First-principles data

Compound & Space group & Case & Theory & Remark & Result & observed \\
\hline
MnO & I-4m2 & -0.75% biaxial strain in the (001) plane & DFT (LDA) & doubtful: the average over energy may be far from the value at the Fermi level itself, and can even change the other way & near-Fermi-level density of states (DOS, window half-width ≈ 0.4 eV) 0.118 states/eV per atom & - \\
ZnCdSe$_{2}$ & P$\bar{4}$m2 & - & DFT-r2SCAN & - & cell volume per atom 26 Å^3/atom & - \\
SiO2 & P6222 & -1.2% biaxial strain in the (10-10) plane & HSE06@PBE & - & calculated smallest valence-to-conduction band gap at the same k-point 7.603 eV & unstrained SiO2 (P42/mnm): optical gap 8.75 eV (single crystal, 290 K, optical absorption threshold) \\
Ga$_{2}$AlN$_{3}$ & Fmm2 & - & LAK & - & calculated E$_{gap}$ 1.9 eV & Ga2AlN3 (alloy, P63mc): band gap 4.09 eV (film, photoluminescence peak) \\
YN & P4/nmm & - & PET-MAD-S 1.6 (machine-learned potential) & - & energy difference ΔE vs. the rock salt (B1) structure 515.6 meV/atom & - \\
WS$_{3}$ & P6/mmm & - & PW91 & - & near-Fermi-level density of states (DOS, window half-width ≈ 0.4 eV) 0.514 states/eV per atom & - \\
ZrHfO$_{4}$ & Pmmn & - & DFT (LDA) & - & distance from hafnium to the furthest atom in its first coordination sphere 2.312 Å & - \\
NiCoSi$_{4}$ & P4/mmm & - & revPBE & - & cell volume per atom 13 Å^3/atom & - \\
PdCo$_{6}$ & P$\bar{3}$m1 & - & DFT (LDA) & doubtful: it includes the strain energy of another functional's geometry & E$_{form}$ 0.1 eV atom⁻¹ & - \\
BaSrHf2O6 & Fm-3m & -3% biaxial strain in the (001) plane & DFT-PBEsol & - & ρ 8.340 g cm⁻³; mean NN distance 2.190 Å; shortest Sr–X distance (X in the first shell) 2.836 Å; distance from strontium to the furthest atom in its first coordination sphere 2.902 Å; strain along the (001) plane normal 1.486 % & - \\
PdPt$_{3}$Co$_{4}$ & Pmmm & 16 GPa & DFT-PBEsol & - & near-Fermi-level density of states (DOS, window half-width ≈ 0.2 eV) 1.059 states/eV per atom; spin polarisation near the Fermi level -56.88 %; largest atomic spin magnetic moment 1.733 Bohr magnetons & - \\
MoReS3Se & - & sheet, +1% biaxial strain in its plane & DFT-PBE & - & near-Fermi-level density of states (DOS, window half-width ≈ 0.2 eV) 0.598 states/eV per atom; strain-induced change in total energy 1.577 meV/atom; mean in-plane stress (σ$_{xx}$ + σ$_{yy}$)/2 (negative in compression) 0.783 N/m & - \\
B33 ZrNi & Cmcm & - & DFT-PBEsol & - & cell volume per atom 16 Å^3/atom & volume 16.65 Å³/atom (diffraction) \\
PbHfCs$_{4}$Cl$_{12}$ & R$\bar{3}$m & - & DFT-PBEsol & - & average electron effective mass 0.83 m₀ & - \\
Hg$_{2}$CdMgS$_{4}$ & Pmm2 & - & DFT-r2SCAN & - & average electron effective mass 0.13 m₀ & - \\
V$_{2}$CrSr$_{2}$O$_{9}$ & Cc & - & PBE+U & - & net magnetization 0.1 μB per atom & - \\
NbScY$_{2}$O$_{7}$ & Cm & biaxially strained by +2.4% in the (010) plane & DFT-HSE06 & - & calculated smallest valence-to-conduction band gap at the same k-point 5.763 eV & - \\
Mn$_{2}$SeTe & Cm & biaxially strained by -2% in the (010) plane & DFT-PBEsol & - & largest atomic spin magnetic moment 3.973 Bohr magnetons; strain-induced change in total energy 3.415 meV/atom; mean in-plane stress (negative in compression) -1.032 GPa & - \\
Hf3WO8 & Cmmm & -1% biaxial strain in the (001) plane & DFT-PBE & doubtful & near-Fermi-level density of states (DOS, window half-width ≈ 0.4 eV) 0.528 states/eV per atom & - \\
inverse spinel Mg2SnO4 & Imma & - & DFT-r2SCAN & - & ρ 4.763 g cm⁻³; mean NN distance 2.017 Å; lattice constant a 6.040 Å; cell length b 6.218 Å; c 8.589 Å; average distance from the Mg site to its first coordination shell 2.060 Å & Mg2SnO4 (Fd-3m): density 4.74 g/cm³ \\
Na4GeCS6 & Cm & - & DFT-PBE & - & mean clamped-ion dielectric constant 3.996; static refractive index n(0) averaged over directions 1.999 & - \\
Al$_{4}$As$_{3}$Sb & Cm & - & DFT-PBEsol & - & E$_{form}$ -0.3 eV atom⁻¹ & - \\
rock-salt PbSe & Fm$\bar{3}$m & - & DFT-PBEsol & - & Poisson's ratio (Voigt–Reuss–Hill average) 0.263; longitudinal wave speed c$_{L}$ in a polycrystal 3.358 km s⁻¹; transverse wave speed c$_{T}$ in a polycrystalline solid 1.904 km s⁻¹; Debye temperature from elastic constants 206.5 K & Poisson's ratio 0.291 (isotropic average of measured elastic constants), longitudinal speed of sound 3.22 km/s (NaCl type), transverse speed of sound 1760 m/s (NaCl type), Debye temperature 141 K (rock-salt) \\
Ca2ZrPbO6 & P4/mmm & - & DFT-PBEsol & - & cell volume per atom 14 Å^3/atom & - \\
Sc$_{2}$GeSb$_{2}$Se$_{7}$ & P$\bar{3}$m1 & - & DFT-PBEsol & - & average electron effective mass 0.27 m₀ & - \\
Mo$_{6}$O & P$\bar{3}$1m & - & DFT-PBEsol & - & E$_{form}$ -0.1 eV atom⁻¹ & - \\
α-PbO2-type SnO$_{2}$ & Pbcn & biaxially strained by -1% in the (010) plane & HSE06@PBE & - & calculated E$_{gap}$ 3.1 eV & SnO2 (Pbcn): band gap 3.74 eV (film, optical transmission) \\
beta′-MoO$_{3}$ & - & - & PBE0 & - & calculated E$_{gap}$ 3.2 eV & MoO3 (α): band gap 3.0 eV (approximate, reported values vary from 2.7 to 3.2 eV) \\
SnZrBa$_{2}$O$_{6}$ & P4/mmm & - & DFT (LDA) & - & lattice constant a 5.825 Å; c 4.149 Å; ρ 6.849 g cm⁻³; mean NN distance 2.229 Å & - \\
Ti$_{4}$LaCa$_{2}$LiO$_{12}$ & I4/mmm & 4 GPa & DFT (LDA) & - & ΔV/V$_{0}$ -1.869 % & - \\
Pb2SnCd2S5 & R3m & - & DFT (LDA) & - & cell volume per atom 22 Å^3/atom & - \\
rock-salt CuI & - & - & r²SCAN+D3(BJ) & - & total energy with respect to the P$\bar{3}$m1 structure 206.1 meV/atom & - \\